DFT results

Cu2ZnSiTe2Se2 (C2)
functional: harmonic phonons in HSE06 (as a correction to r2SCAN's)
one-dimensional root-mean-square displacement of tellurium at 298 K (HSE06): 0.1011 angstrom
Te phonon band center from HSE06: 120 1/cm

U2NiGe2(111) surface (C2/m)
functional: DFT (r2SCAN)
specific surface energy: 1.5 J/m^2

LiScS2 (R-3m)
functional: Boltzmann equation in r2SCAN
wave-like tunneling fraction of the lattice thermal conductivity at 300 K from the Boltzmann transport equation with r2SCAN: 4.00 %
ratio of maximum to minimum directional lattice thermal conductivity at 300 K from the Boltzmann transport equation with the r2SCAN functional: 2.78
lowest directional κ_L at 300 K (r2SCAN, phonon BTE): 2.46 W/m·K
r2SCAN BTE mode-averaged phonon linewidth normalized by frequency at 300 K: 5.40 %
average lattice thermal conductivity at 300 K from the Boltzmann transport equation with r2SCAN: 5.38 W/m·K
r²SCAN κ_l,avg at T = 300 K and grain size d = 20 nm: 3.1 W/m·K

NiVO3 (P-1)
functional: r2SCAN+U
MFP above which phonons contribute half of κ_L at 300 K from the Boltzmann transport equation with r²SCAN+U: 49.8 nm
four-phonon contribution to the total scattering rate of heat-carrying phonons at 300 K (BTE, r2SCAN+U): 4.2 %

MnNiAl2 (P4/mmm)
functional: DFT (r2SCAN)
density ρ: 5.48 g/cm³
ΔE vs. competing phases: 9 meV per atom
atomization energy per atom: 4.26 eV per atom
D(E_F): 0.46 per eV per atom

Rb4Hf5O12 (P-3m1)
functional: hybrid DFT (HSE06)
computed minimum direct band gap: 5.22 eV

wurtzite-derived Mg2PN3, temperature: 300
functional: Boltzmann equation in PBEsol
average lattice thermal conductivity at 300 K from the Boltzmann transport equation (PBEsol): 25.52 W/m·K
lowest directional κ_L at 300 K from the PBEsol phonon Boltzmann transport equation: 20.81 W/m·K
ratio of highest to lowest directional lattice thermal conductivity at 300 K from the Boltzmann transport equation with PBEsol: 1.42
phonon ⟨Γ/ω⟩ at 300 K (PBEsol, BTE): 0.95 %
coherence fraction κ_C/κ_L at 300 K (PBEsol, BTE): 1.58 %

Zr2AgCd (P4mm)
functional: DFT (r2SCAN)
bulk resistivity at room temperature: 25 μΩ-cm

KMnPO4 (P-1)
functional: r2SCAN+U
B_0: 33 GPa

SrSn4(010) surface (Cmcm)
functional: DFT (r2SCAN)
specific surface energy: 0.4 J/m^2

TaPd (P4/nmm)
functional: the Boltzmann equation for a metal (r2SCAN, scaled by Ziman's formula, with PBEsol's spin-orbit correction)
ρ_ph(77 K) from Ziman's resistivity formula: 2.65 μΩ-cm

LaAg2Si2 (I4/mmm)
functional: DFT (r2SCAN)
formation energy: -0.5 eV per atom

Ru2Ir (Cmcm)
functional: DFT (r2SCAN)
formation energy: -0.1 eV per atom

CaSn2P2 (P63/mmc)
functional: hybrid DFT (HSE06)
computed electronic band gap: 0.8 eV

Ir3Si (I4/mcm)
functional: G₀W₀@r2SCAN
G0W0 quasiparticle lifetime of electrons 2 eV above the Fermi level: 6.1 fs
electron λ_inel (2 eV, G₀W₀): 2.6 nm
electron λ_inel (5 eV, G₀W₀): 1.9 nm
hot-hole lifetime at 2 eV (G0W0): 4.7 fs
inelastic scattering length of holes at 2 eV in the G0W0 approximation: 1.4 nm

Th3Ni3Sn4(321) surface (I-43d), non-spin-polarized
functional: DFT (r2SCAN)
specific surface energy: 1.3 J/m^2

Mg5CdS6 (P31m)
functional: DFT (r2SCAN)
density ρ: 2.55 g/cm³
ΔE vs. competing phases: 19 meV per atom
atomization energy per atom: 3.79 eV per atom

Ni3Si4 (R-3m)
functional: DFT (r2SCAN)
current spin polarization (I_maj − I_min)/(I_maj + I_min): 0.00 %
ħω_p (minimum over directions): 4.73 eV
ω_p (maximum over directions): 7.43 eV
bulk resistivity times mean free path, ρ_0λ: 9.6 10⁻¹⁶ Ω m²
ρ_0λ along the optimal transport axis: 7.8 10⁻¹⁶ Ω m²
highest ρλ among the transport axes: 18.4 10⁻¹⁶ Ω m²

Sc4TiN5 (R-3m)
functional: DFT (r2SCAN)
volume: 11 Å^3/atom

CaSn4Te5 (I4/mmm)
functional: Boltzmann equation in r2SCAN+rVV10
wave-like tunneling fraction of the lattice thermal conductivity at 300 K from the Boltzmann transport equation with r2SCAN: 19.38 %
ratio of maximum to minimum directional lattice thermal conductivity at 300 K from the Boltzmann transport equation with the r2SCAN functional: 2.06
lowest directional κ_L at 300 K (r2SCAN, phonon BTE): 0.84 W/m·K
r2SCAN BTE mode-averaged phonon linewidth normalized by frequency at 300 K: 6.56 %
average κ_lat (r2SCAN+vdW, 300 K): 1.43 W/m·K

YGe3(131) surface (Cmcm)
functional: DFT (r2SCAN)
work function: 3.9 eV

Mg3CdS4(120) surface (Pmn21)
functional: DFT (r2SCAN)
specific surface energy: 0.6 J/m^2

ScSbTe3 (Pnma)
functional: HSE06+D3
remark: with spin-orbit coupling
ΔE vs. competing phases: 31 meV per atom

D022-TiGa3(101) surface
functional: DFT (r2SCAN)
work function: 4.5 eV

BaSb2O6 (Cmcm)
functional: DFT (r2SCAN)
volume: 13 Å^3/atom
experiment: BaSb2O6 (P-31m): volume = 15.59 Å³/atom (294 K, diffraction)

Pd3Pb2Sb(11-20) surface (P63/mmc)
functional: r2SCAN+rVV10
work function: 4.5 eV

Y2BeO4 (Pnma)
functional: DFT (r2SCAN)
volume: 13 Å^3/atom
experiment: volume = 12.98 Å³/atom (diffraction)

FeBe3 (Pm-3m), transition: Curie
functional: r2SCAN linear response, Monte Carlo
Curie temperature from linear response: 1029 K

Sc4SbTe4 (C2/m)
functional: r2SCAN+rVV10, from the optical spectrum
intraband plasma frequency: 2.76 eV

MgZn4O5 (Cm), temperature: 300
functional: DFT (r2SCAN)
lattice thermal conductivity κ_L in the c direction at 300 K from the phonon BTE with the r2SCAN functional: 22.41 W/m·K

ScGe3Te6 (P21/m)
functional: r2SCAN+rVV10
B_0: 25 GPa

Fe8Co2Ga (C2/m)
functional: DFT (r2SCAN)
magnetization M: 2.2 μB per atom